Computed values

PW91 predicts that a free-standing 2D crystal of SnBr₂ has a CBM depth below vacuum of 4.4 eV.

r2SCAN gives defect chalcopyrite HgIn₂Se₄ a calculated band gap Eg of 1.0 eV. When it is measured, the band gap is 1.58 eV (experimental column of Table 2).

r2SCAN gives rock-salt ZnTe in Fm-3m an E_f of -0.2 eV atom⁻¹. In experiments on ZnTe (zincblende, F-43m), the formation enthalpy is -120.5 kJ/mol (298 K).

SCAN predicts that CaRhO2S in P4/mmm (remark: doubtful: it includes the strain energy of another functional's geometry) has an E_f of -1.3 eV atom⁻¹.

SevenNet-0+D3(BJ) (machine-learned potential) predicts that ZrC in No. 186 has a mean atomic volume of 16 Å3/atom. Experimentally, ZrC (Fm-3m) has a volume of 12.98 Å³/atom (298 K, diffraction).

PBE gives FeSb in No. 194 (remark: doubtful) a mean atomic volume of 17 Å3/atom.

PBEsol gives NiBi in No. 194 (on the lattice of NiSb) a near-Fermi-level density of states (DOS, window half-width ≈ 0.2 eV) of 0.522 states/eV per atom, a mean magnitude of the group velocity on the Fermi surface of 6.998 10⁵ m/s and a largest on-site spin moment of 0.000 μ_B.

SevenNet-l3i5 (machine-learned potential) gives NiSi₂ in No. 225 (-1% biaxial strain in the (111) plane) a mean atomic volume of 13 Å3/atom. Measurements on unstrained NiSi2 (Fm-3m) find a volume of 13.17 Å³/atom (diffraction).

PBEsol predicts that CaCu5-type LaNi5 in P6/mmm (+3% biaxial strain in the (11-20) plane) has a magnetic moment of 0.2 μB per atom.

PBEsol gives ordered PdGe₀.₅Si₀.₅ in No. 31 (-1% biaxial strain in the (100) plane) a calculated band gap Eg of 0.0 eV.

PBEsol predicts that Zn₄S₃O in No. 8 (+2.4% biaxial strain in the (010) plane, other dimensions held) has an electron effective mass of 0.14 m₀.

r2SCAN predicts that ordered Mg₀.₂Zn₀.₈S in No. 160 (remark: doubtful: it includes the strain energy of another functional's geometry) has an E_f of -1.1 eV atom⁻¹.

HSE06@PBE gives a free-standing 2D crystal of ordered GaSe₀.₅S₀.₅ (remark: doubtful) an ionisation energy of 6.7 eV.

SevenNet-0 (machine-learned potential) predicts that Pb₃ZrSn₂O₉ in No. 65 (remark: without LO-TO splitting) has a highest Γ-point phonon frequency of 759 1/cm.

PBEsol predicts that SnSi₅ in No. 44 has a lowest ω_opt(Γ) (< 0 if imaginary) of 84.74 1/cm.

non-SCC DFTB (tight binding) predicts that SiO₂ in No. 182 (-1.5% biaxial strain in the (11-20) plane) has a mean atomic volume of 14 Å3/atom. Measurements on unstrained SiO2 (P3221) find a volume of 12.56 Å³/atom (diffraction).

PET-OMat-S (machine-learned potential) predicts that TiTaW₂Mo₄ in No. 166 has an E_f of -0.1 eV atom⁻¹.

TASK gives monoclinic InSe a directionally averaged hole effective mass (harmonic mean) of 0.350 m₀. When InSe (γ, R3m) is measured, the hole mass is 0.73 m_e (in the basal plane, photoluminescence).

rev-vdW-DF2 gives ordered ZnS₀.₂₅Se₀.₇₅ in No. 25 a length of lattice vector a of 3.615 angstrom, a b lattice parameter of 3.632 angstrom, a c-axis length of 12.62 angstrom, a crystal density of 5.316 g/cm^3, an avg. NN distance rNN of 2.511 angstrom and a minimum first-shell distance around Se of 2.550 angstrom.

LDA gives PbGa₂O₄ in No. 9 (+1.5% biaxial strain in the (001) plane) (remark: doubtful) a directionally averaged hole effective mass (harmonic mean) of 2.370 m₀.

PBE gives Ga₂AlInAsBi₃ in No. 8 (-1% uniaxial strain along [010]) (remark: doubtful) a near-Fermi-level density of states (DOS, window half-width ≈ 0.2 eV) of 0.073 states/eV per atom.

SevenNet-0 (machine-learned potential) gives CoPt2NiSi4 in Pm (remark: without LO-TO splitting) a highest Γ-point phonon frequency of 341 1/cm.

HSE06 predicts that HfPtSe₄ in No. 10 has a calculated direct band gap of 1.243 eV.

PBE gives TiTaNbN₃ in No. 156 an E_f of -1.2 eV atom⁻¹.